First-principles data

AgGaS$_2$ (space group #160) | DFT-HSE06 | computed smallest direct gap 1.887 eV | hole mass (harmonic mean over directions) 0.576 m_e | median energy of the optical transitions 6.152 eV [measured: AgGaS2 (I-42d): band gap = 2.7 eV]
RuCuAl (space group Imma), -0.5% uniaxial strain along [001] | DFT-PBEsol | volume 12.8 Å³ per atom
C$_6$H$_2$F$_4$O$_2$ (space group #14), +3% biaxial strain parallel to (010) | PET-MAD-S 1.6+D3(BJ) (machine-learned potential) | energy relative to the unstrained cell 1.929 meV/atom | mean in-plane stress, positive in tension 0.894 GPa
Ge$_5$Te$_6$ (space group #166), +1% biaxial strain parallel to (0001) | r²SCAN+rVV10 | strain normal to the (0001) plane -1.249 %
Ti$_5$CoSi$_2$ (space group #115) | DFT-PBEsol | energy of formation -0.54 eV per atom
C7H9NO2S (space group P1), at 2 GPa | HSE06+D3(BJ) | computed band gap 4.89 eV
CuCl$_2$, 2D sheet, in-plane uniaxial ε = +1.2%, ⊥ shortest lattice translation | r²SCAN+D4 | ionization potential 7.11 eV
Rb$_4$NaI$_5$ (space group #71) | DFT-PBEsol | bulk modulus 12 GPa
Au2CuPbTe4 (space group I-42m) | DFT-PBEsol | energy of formation -0.02 eV per atom
CsKTeSe (space group P3m1) | DFT-r2SCAN | energy of formation -1.08 eV per atom
Ta5Rh (space group Cmmm), +1% uniaxial strain along [100] | r²SCAN+D3(BJ)-ATM | density of states within about 0.2 eV of the Fermi level 0.681 states/eV per atom | energy relative to the unstrained cell 0.802 meV/atom | uniaxial stress, positive in tension 1.583 GPa
Mg$_6$CuGa$_2$ (space group #189) | SevenNet-l3i5 (machine-learned potential) | shear modulus (Hill average) 13.44 GPa | Young's modulus (Hill average) 36.82 GPa | elastic constant C11 75.31 GPa | elastic constant C12 41.37 GPa | elastic constant C13 41.31 GPa | elastic constant C33 45.83 GPa
HfS2Br2 (space group C2/m), +1.5% biaxial strain in the (001) plane | r²SCAN+D3(BJ) | energy relative to the unstrained cell 3.236 meV/atom | mean in-plane stress, positive in tension 1.390 GPa
Sc$_6$Ru$_3$Rh$_2$ (space group #71) | DFT-HSE06 | density of states within about 0.4 eV of the Fermi level 0.433 states/eV per atom
MnGeSe$_4$ (space group #12), without spin polarization | TASK | density of states within about 0.4 eV of the Fermi level 0.977 states/eV per atom
COS (space group #160) | vdW-DF3-opt1 | bulk modulus 9 GPa
Lu6O3N2 (space group C2/m), -1.5% biaxial strain in the (100) plane | DFT-PBEsol | density of states within about 0.4 eV of the Fermi level 0.311 states/eV per atom | energy relative to the unstrained cell 6.274 meV/atom | mean in-plane stress, positive in tension -4.867 GPa
AgInGa5 (space group P4/mmm), +1.2% biaxial strain in the (110) plane | DFT-HSE06 | computed band gap 0.00 eV
AlIn$_3$S$_4$ (space group #6) | DFT-PBEsol | volume 22.4 Å³ per atom
Tl$_2$PdF$_3$Br (space group #38) | vdW-DF-cx (remark: doubtful) | hole mass (harmonic mean over directions) 2.252 m_e
In3GaS4 (space group P3m1) | r²SCAN+D3(BJ) | density 4.487 g/cm³ | mean distance to the nearest neighbour 2.476 Å | lattice constant a 3.792 Å | lattice constant c 16.12 Å | mean distance from the S site to its 3 nearest neighbours 2.476 Å
O1-NiO$_2$ (space group #164), +2.25% shear deformation between [11$\bar{2}$0] and [1$\bar{1}$00] | HSE06+D3 (remark: doubtful) | mean electron mass 0.85 electron masses
CdHgBeTe$_3$ (space group #107), at 1 gigapascals | DFT-HSE06 | computed band gap 0.00 eV
downeyite (SeO$_2$), uniaxial [100] strain of -3.6% | r²SCAN+D3(BJ) | volume 14.3 Å³ per atom [measured: unstrained SeO2 (P42/mbc): volume = 14.58 Å³/atom (139 K, diffraction)]
Cs$_2$ZnSi (space group #63), -3% biaxial strain parallel to (001) | HSEsol+SOC | computed band gap 1.03 eV
Sc$_3$TeS$_2$ (space group #164), -1.5% biaxial strain parallel to (0001) | rev-vdW-DF2 | density of states within about 0.4 eV of the Fermi level 0.585 states/eV per atom | energy relative to the unstrained cell 3.819 meV/atom | mean in-plane stress, positive in tension -1.844 GPa
PbH3Br (space group Cmc21) | PBEsol+D3(BJ) | energy of formation -0.03 eV per atom
ZrVSi$_2$O$_7$ (space group #5), ferromagnetic | DFT-PBEsol | net moment 0.27 μB per atom
wurtzite AlN (space group #186) | HSEsol | computed smallest direct gap 5.575 eV | hole mass (harmonic mean over directions) 0.668 m_e [measured: band gap = 6.2 eV (2H, 300 K)]
Pt$_5$AgSi (space group #123) | DFT-HSE06 | bulk modulus 215 GPa
MgHfO3 (space group P4mm) | DFT-PBEsol | volume 13.4 Å³ per atom
TiV$_2$CrC$_4$ (space group #160), keeping the ZrV$_2$CrC$_4$ lattice | DFT (LDA) | net moment 0.13 μB per atom